- trigonal Sn<sub>4</sub>ZrSe<sub>10</sub> (space group P-3m1): PBE+D3(BJ) density ρ 5.943 g/cm^3, mean NN distance 2.716 Å, unit-cell parameter a 3.813 Å, mean bond length between the Zr site and its 6 nearest neighbours 2.699 Å
- AgAsS2 (space group R-3m): DFT-PBE density ρ 5.332 g/cm^3, mean NN distance 2.647 Å, unit-cell parameter a 3.743 Å, lattice parameter c 19.01 Å, mean bond length between the As site and its 6 nearest neighbours 2.613 Å; vs expt.: AgAsS2 (smithite, C2/c): density = 4.88 g/cm³
- orthorhombic ordered Hf<sub>0.5</sub>Zr<sub>0.5</sub>SiO<sub>4</sub> (space group C222): DFT (r2SCAN) density ρ 5.561 g/cm^3, mean NN distance 1.826 Å, unit-cell parameter a 5.259 Å, b 9.800 Å, lattice parameter c 5.260 Å, mean bond length between the Si site and its 6 nearest neighbours 1.832 Å
- cubic LiInPtSn (space group F-43m): DFT-PBEsol density ρ 10.16 g/cm^3, mean NN distance 2.849 Å, unit-cell parameter a 6.579 Å, mean bond length between the In site and its 8 nearest neighbours 2.849 Å
- HfSi5N8 (space group Pm): DFT (LDA) density ρ 4.545 g/cm^3, mean NN distance 1.744 Å, unit-cell parameter a 7.730 Å, b 2.971 Å, lattice parameter c 7.761 Å, β (conventional cell) 117.9 °
- trigonal ZrSi<sub>7</sub>C<sub>8</sub> (space group P3m1): DFT (LDA) density ρ 3.675 g/cm^3, mean NN distance 1.899 Å, unit-cell parameter a 3.109 Å, lattice parameter c 20.72 Å, mean bond length between the Zr site and its 4 nearest neighbours 2.109 Å
- trigonal CdPbAsCl (space group P3m1): rev-vdW-DF2 density ρ 6.497 g/cm^3, mean NN distance 2.873 Å, unit-cell parameter a 3.569 Å, lattice parameter c 19.92 Å, mean bond length between the As site and its 3 nearest neighbours 2.523 Å
- rhombohedral ordered GaP<sub>0.4</sub>As<sub>0.6</sub> (space group R3m): DFT-PBE density ρ 4.681 g/cm^3, mean NN distance 2.424 Å, unit-cell parameter a 3.995 Å, lattice parameter c 48.93 Å, mean bond length between the Ga site and its 4 nearest neighbours 2.447 Å
- rhombohedral CoVSi<sub>4</sub> (space group R-3m): DFT-PBEsol density ρ 4.509 g/cm^3, mean NN distance 2.329 Å, unit-cell parameter a 3.596 Å, lattice parameter c 43.85 Å, mean bond length between the V site and its 8 nearest neighbours 2.548 Å
- hexagonal WTiSe<sub>4</sub> (space group P-6m2): PBE+D3(BJ) density ρ 7.442 g/cm^3, mean NN distance 2.542 Å, unit-cell parameter a 3.352 Å, lattice parameter c 12.56 Å, mean bond length between the Ti site and its 6 nearest neighbours 2.537 Å
- tetragonal BaGa<sub>2</sub>ZrO<sub>6</sub> (space group P4/mmm): DFT-PBEsol density ρ 6.864 g/cm^3, mean NN distance 2.053 Å, unit-cell parameter a 3.818 Å, lattice parameter c 7.702 Å, mean bond length between the Ga site and its 6 nearest neighbours 1.930 Å
- gray selenium (Se): PBE+D3(BJ) density ρ 5.365 g/cm^3, mean NN distance 2.444 Å, unit-cell parameter a 4.061 Å, lattice parameter c 5.134 Å, shortest Se nearest-neighbor distance 2.444 Å; vs expt.: density = 4.8 g/cm³ (grey, 298 K), a = 4.36, c = 4.95 Å (gray (hexagonal))
- tetragonal SnCuO<sub>2</sub> (space group P4mm): PBE+D3(BJ) density ρ 5.803 g/cm^3, mean NN distance 2.031 Å, unit-cell parameter a 3.846 Å, lattice parameter c 4.146 Å, mean bond length between the Cu site and its 4 nearest neighbours 1.954 Å
- orthorhombic Al<sub>6</sub>PNAs<sub>4</sub> (space group Pmm2): DFT-PBEsol density ρ 3.523 g/cm^3, mean NN distance 2.245 Å, unit-cell parameter a 3.832 Å, b 11.66 Å, lattice parameter c 5.344 Å
- rhombohedral GaScO<sub>3</sub> (space group R-3): DFT-PBEsol density ρ 5.091 g/cm^3, mean NN distance 1.969 Å, unit-cell parameter a 5.160 Å, lattice parameter c 13.80 Å, mean bond length between the Sc site and its 6 nearest neighbours 2.113 Å
- rhombohedral scandium aluminate (ScAlO<sub>3</sub>) (space group R32): DFT-PBEsol density ρ 3.959 g/cm^3, mean NN distance 1.956 Å, unit-cell parameter a 5.068 Å, lattice parameter c 13.57 Å, mean bond length between the Al site and its 6 nearest neighbours 1.952 Å; vs expt.: ScAlO3 (perovskite, Pnma): density = 4.28 g/cm³
- trigonal ordered Ta<sub>0.5</sub>Nb<sub>0.5</sub>S<sub>1.5</sub>Se<sub>0.5</sub> (space group P3m1): r²SCAN+D3(BJ) density ρ 6.163 g/cm^3, mean NN distance 2.488 Å, unit-cell parameter a 3.355 Å, lattice parameter c 12.41 Å, mean bond length between the Nb site and its 6 nearest neighbours 2.525 Å
- rhombohedral Ti<sub>3</sub>AlO<sub>6</sub> (space group R3): DFT-PBEsol density ρ 4.504 g/cm^3, mean NN distance 1.937 Å, unit-cell parameter a 4.991 Å, lattice parameter c 13.66 Å, mean bond length between the Al site and its 6 nearest neighbours 1.919 Å
- orthorhombic SnCd<sub>2</sub>SeTe<sub>2</sub> (space group Imm2): DFT-PBE density ρ 6.633 g/cm^3, mean NN distance 2.952 Å, unit-cell parameter a 4.325 Å, b 12.94 Å, lattice parameter c 6.063 Å, mean bond length between the Cd site and its 6 nearest neighbours 3.029 Å
- trigonal MgBe<sub>2</sub>As<sub>2</sub> (space group P-3m1): DFT (r2SCAN) density ρ 4.021 g/cm^3, mean NN distance 2.389 Å, unit-cell parameter a 3.779 Å, lattice parameter c 6.415 Å, mean bond length between the As site and its 4 nearest neighbours 2.301 Å; vs expt.: a = 3.781 Å (Guinier powder X-ray diffraction)
- rhombohedral CaZrSb<sub>2</sub> (space group R-3m): DFT-PBE density ρ 5.501 g/cm^3, mean NN distance 3.003 Å, unit-cell parameter a 4.209 Å, lattice parameter c 22.13 Å, mean bond length between the Sb site and its 6 nearest neighbours 3.053 Å
- hexagonal titanium orthosilicate (TiSiO<sub>4</sub>) (space group P-6m2): DFT (LDA) density ρ 1.931 g/cm^3, mean NN distance 1.652 Å, unit-cell parameter a 5.552 Å, lattice parameter c 9.015 Å, mean bond length between the Ti site and its 4 nearest neighbours 1.784 Å
- AuCu3-type ScIn3 (space group Pm-3m): DFT-PBEsol density ρ 7.320 g/cm^3, mean NN distance 3.149 Å, unit-cell parameter a 4.454 Å, mean bond length between the Sc site and its 12 nearest neighbours 3.149 Å; vs expt.: a = 4.477 Å (Cu3Au type)
- orthorhombic Nb<sub>3</sub>CrO<sub>8</sub> (space group Immm): DFT-PBE density ρ 5.525 g/cm^3, mean NN distance 2.006 Å, unit-cell parameter a 5.962 Å, b 6.750 Å, lattice parameter c 6.852 Å, mean bond length between the Nb site and its 6 nearest neighbours 2.039 Å
- monoclinic MgHg<sub>5</sub>S<sub>3</sub>Se<sub>3</sub> (space group Pm): DFT-PBEsol density ρ 7.047 g/cm^3, mean NN distance 2.546 Å, unit-cell parameter a 7.314 Å, b 4.235 Å, lattice parameter c 10.35 Å, β (conventional cell) 90.12 °
- cubic YGa<sub>3</sub>N<sub>4</sub> (space group Pm-3m): DFT-PBEsol density ρ 6.640 g/cm^3, mean NN distance 2.229 Å, unit-cell parameter a 4.457 Å, mean bond length between the Ga site and its 6 nearest neighbours 2.229 Å
- bixbyite Al2O3 (space group Ia-3): DFT-PBE density ρ 3.744 g/cm^3, mean NN distance 1.876 Å, unit-cell parameter a 8.978 Å, mean bond length between the Al site and its 6 nearest neighbours 1.935 Å; vs expt.: Al2O3 (phase not stated): density = 3.99 g/cm³ (298 K)
- rhombohedral ordered KBa<sub>1.5</sub>Sr<sub>1.5</sub> (space group R3m): DFT-PBE density ρ 2.493 g/cm^3, mean NN distance 4.306 Å, unit-cell parameter a 7.079 Å, lattice parameter c 34.67 Å, mean bond length between the K site and its 8 nearest neighbours 4.335 Å
- GaVS4 (space group Cmmm): DFT-PBEsol density ρ 3.763 g/cm^3, mean NN distance 2.318 Å, unit-cell parameter a 7.838 Å, b 8.287 Å, lattice parameter c 3.381 Å, mean bond length between the S site and its 3 nearest neighbours 2.361 Å
- hexagonal gadolinia (space group P-3m1): DFT-PBE density ρ 8.321 g/cm^3, mean NN distance 2.326 Å, unit-cell parameter a 3.744 Å, lattice parameter c 5.960 Å, mean bond length between the Gd site and its 7 nearest neighbours 2.426 Å; vs expt.: Gd2O3 (phase not stated): density = 7.41 g/cm³ (theoretical (fully dense))
- bcc indium: DFT-PBEsol density ρ 7.394 g/cm^3, mean NN distance 3.224 Å, unit-cell parameter a 3.722 Å, mean bond length between the In site and its 8 nearest neighbours 3.224 Å; vs expt.: In (face-centred tetragonal, I4/mmm): density = 7.31 g/cm³ (293 K)
- CaSrHf2O6 (space group Pmm2): DFT-PBE density ρ 6.743 g/cm^3, mean NN distance 2.143 Å, unit-cell parameter a 4.116 Å, b 8.233 Å, lattice parameter c 4.219 Å, mean bond length between the Hf site and its 5 nearest neighbours 2.059 Å